| Formula | Space group | System | Functional | Remark | Result | experiment |
|---|---|---|---|---|---|---|
| MoO₈SiY₂ | #82 | +2.4% biaxial strain in the (001) plane | HISS+SOC | - | calculated band gap 4.32 eV | - |
| Mg₅STe₄ | #82 | - | PBEsol+D3(BJ) | - | volume 29.7 Å^3/atom | - |
| CaI₆RbSb | #149 | - | HSE06 | - | calculated minimum direct band gap 3.278 eV | - |
| AuSTe₂ | #8 | - | r2SCAN | - | electrical resistivity at 300 K 64.1 micro-ohm cm | - |
| InNaP₂S₃Se₃ | #1 | - | r²SCAN+D3(BJ) | - | directional harmonic mean hole mass ⟨1/mh*⟩⁻¹ 1.354 mₑ | - |
| MoN₃TiZr | #149 | - | PET-OMat-S (machine-learned potential) | - | K0 264 GPa | - |
| MoSi₄TiV₂ | #6 | - | r2SCAN | - | E_f -0.45 eV/atom | - |
| Ba₂SSe | #123 | - | r2SCAN | - | mass per unit volume 4.579 g/cm³; mean nearest-neighbor separation 3.270 angstrom; cell length a 4.625 angstrom; unit-cell parameter c 6.541 angstrom; average distance from the Ba site to its 6 nearest neighbors 3.270 angstrom | - |
| HfLaNaO₄ | #129 | - | HSE06 | - | calculated band gap 4.92 eV | - |
| CsKNa₂Te₂ | #99 | - | r2SCAN | - | directional harmonic mean hole mass ⟨1/mh*⟩⁻¹ 1.043 mₑ | - |
| Al₃GaN₃P | #38 | at 5 GPa | LAK | - | volume 12.6 Å^3/atom | - |
| HfPtSe₃Te | #156 | -0.75% biaxial strain in the (0001) plane | r²SCAN+D3(BJ) | - | cell length a 3.772 angstrom; unit-cell parameter c 12.05 angstrom; mass per unit volume 8.253 g/cm³; mean nearest-neighbor separation 2.622 angstrom; shortest center-to-vertex distance in the Pt coordination polyhedron 2.551 angstrom; longest center-to-vertex distance in the Pt coordination polyhedron 2.618 angstrom | - |
| HfInTiZn | #99 | +2.4% biaxial strain in the (001) plane | PET-OMAD-S (machine-learned potential) | - | lowest zone-center optical phonon frequency (negative if imaginary) 97.38 cm-1 | - |
| CuPt-ordered AlInP₂ | #160 | +1% uniaxial strain along [0001] | PBEsol0 | - | calculated minimum direct band gap 2.906 eV | In0.5Al0.5P (zincblende random alloy, F-43m): smallest direct gap = 2.6 eV (film, low-temperature optical absorption) |
| Cd₂CuTi₆ | #69 | +2.25% uniaxial strain along [010] | HSE06 | - | volume 17.4 Å^3/atom | - |
| Al₃Co₂Pt | #123 | - | HSE06 | - | near-Fermi-level density of states (DOS, window half-width ≈ 0.2 eV) 0.176 states/eV per atom; G_VRH 119.3 GPa; Young's modulus (Voigt–Reuss–Hill average) 299.3 GPa; C11 401.9 GPa; C12 76.01 GPa; C13 142.2 GPa | - |
| MgGeSb2 | I-42d | - | r2SCAN | - | lowest zone-center optical phonon frequency (negative if imaginary) 49.47 cm-1 | - |
| CNTa₄ | #12 | - | GAM | - | near-Fermi-level density of states (DOS, window half-width ≈ 0.2 eV) 0.391 states/eV per atom | - |
| Ag₂CuSn | #10 | on the lattice of Ag2CuAl | r2SCAN | - | calculated band gap 0.00 eV | - |
| B19 TiPt | Pmma | - | HSE12s+SOC | - | near-Fermi-level density of states (DOS, window half-width ≈ 0.2 eV) 0.680 states/eV per atom; avg. Fermi velocity vF 4.162 10⁵ m/s | - |
| NiPt₂Y₂ | #71 | - | PBEsol | - | G_VRH 31.77 GPa; Young's modulus (Voigt–Reuss–Hill average) 88.31 GPa; direction-averaged Drude plasma frequency 3.598 eV; bulk resistivity × MFP, directional mean 12.27 10⁻¹⁶ Ω m²; ν_VRH 0.390; vL (polycrystal) 4.034 km s⁻¹ | - |
| GaN₄ScY₂ | #160 | - | PET-OMAD-S (machine-learned potential) | - | G_VRH 73.22 GPa; Young's modulus (Voigt–Reuss–Hill average) 193.3 GPa; C11 311.9 GPa; C12 136.0 GPa; C13 92.72 GPa; C33 344.5 GPa | - |
| In₂SY₂ | #166 | - | r2SCAN | without LO-TO splitting | highest optical phonon frequency at Γ 313 cm-1 | - |
| Sc6O | P-31m | - | SevenNet-l3i5 (machine-learned potential) | - | K0 137 GPa | - |
| B₄Cr | #71 | +1.6% uniaxial strain along [100] | r2SCAN | - | volume 7.4 Å^3/atom | unstrained B4Cr (Immm): volume = 7.48 Å³/atom (293 K, diffraction) |
| Mg2SiGeAs4 | I-4 | - | r²SCAN+rVV10 | - | me* 0.53 mₑ | - |
| Sr2Ca2Bi2S | I4/mmm | - | PBEsol | - | directional harmonic mean hole mass ⟨1/mh*⟩⁻¹ 0.185 mₑ; G_VRH 25.19 GPa; Young's modulus (Voigt–Reuss–Hill average) 61.86 GPa; C11 91.41 GPa; C12 9.58 GPa | - |
| MgNb₂Ni₃ | #123 | -1.6% biaxial strain in the (001) plane | r2SCAN | without LO-TO splitting | highest optical phonon frequency at Γ 296 cm-1 | - |
| Be₂P₃SbSn₂ | #5 | - | PET-MAD-S 1.6 (machine-learned potential) | without LO-TO splitting | highest optical phonon frequency at Γ 552 cm-1 | - |
| rutile O₂Ti | - | - | r2SCAN | without LO-TO splitting | highest optical phonon frequency at Γ 812 cm-1 | highest zone-centre phonon = 826 cm⁻¹ (rutile, single crystal, B2g mode) |
| Rb₂S₃ScSeY | #6 | - | HSE06 | - | calculated band gap 2.83 eV | - |
| HfPd2Si2 | I4/mmm | - | PET-OMAD-S (machine-learned potential) | - | lowest zone-center optical phonon frequency (negative if imaginary) 100.0 cm-1 | - |